DFT results

trigonal AlB$_2$As$_2$Sb in P3m1 was studied in r2SCANh, where its atomic volume equals 18 Å3/atom.
Within SOGGA, a thin (001)-oriented layer of MgYPd (thickness: approx. 13 Å, indexing: ordered cell) is found to have a workfunction of 3.1 eV.
Within r²SCAN, a neutral P-on-As antisite (next to 4 Ga) in InGa3P2As2 in P3m1 (32-atom cell) is found to have a mean outward relaxation of the nearest neighbours around the defect of -0.056 angstrom and a largest displacement of a host atom of 0.075 angstrom.
Within AM05, a neutral Ti monovacancy in tetragonal TiSi$_4$C$_5$ in I$\bar{4}$ (supercell of 40 atoms) is found to have a calculated energy separation between the highest filled and lowest empty states of 0.000 eV.
monoclinic InGa$_2$BAs$_4$ in Cm was studied in MACE-MPA-0 (machine-learned potential), where its formation energy per atom equals -0.1 eV/atom.
Pb3CdSnTe5 in Cm was studied in r²SCAN (remark: doubtful), where its CBM effective mass equals 0.13 m0.
rhombohedral KO3I in R3m was studied in r²SCAN, where its atomic volume equals 18 Å3/atom. When KO3I (P1) is measured, the volume is 17.76 Å³/atom (diffraction).
Within rev-vdW-DF2, monoclinic ordered Al$_{0.75}$Ga$_{0.25}$Te$_{0.25}$Se$_{0.25}$S$_{0.5}$ in Cm is found to have an atomic volume of 25 Å3/atom.